Simulation summary

DFT (PBEsol) gives ScPb2NbO6 (space group Pmm2, No. 25) (+1.5% axial strain along [010] at fixed cross-section) a calculated min. direct gap of 2.361 eV. Measurements on unstrained ScPb2NbO6 (alloy, Pm-3m) find a band gap of 3.2 eV (optical absorption edge).

DFT (PBEsol) predicts that Cd2SSe (space group P-4m2) (-3.6% biaxial strain in the (001) plane, other dimensions held) has a calculated min. direct gap of 0.716 eV.

PET-OMat-S (machine-learned potential) predicts that TaRuIrCo (space group Pmmm, No. 47) (uniaxial [010] strain of +3.6%) has an E(ε) − E(0) of 13.08 meV per atom and a longitudinal stress in uniaxial tension (+) or compression (−) of 8.117 GPa.

DFT (PBEsol) gives O3-NaScO2 a lowest optical-branch frequency at the BZ center (negative for an imaginary mode) of 166.4 cm-1, a ⟨ε∞⟩ of 3.862, a zero-frequency electronic refractive index (directional average) of 1.965 and a double refraction (ne − no) of -0.282.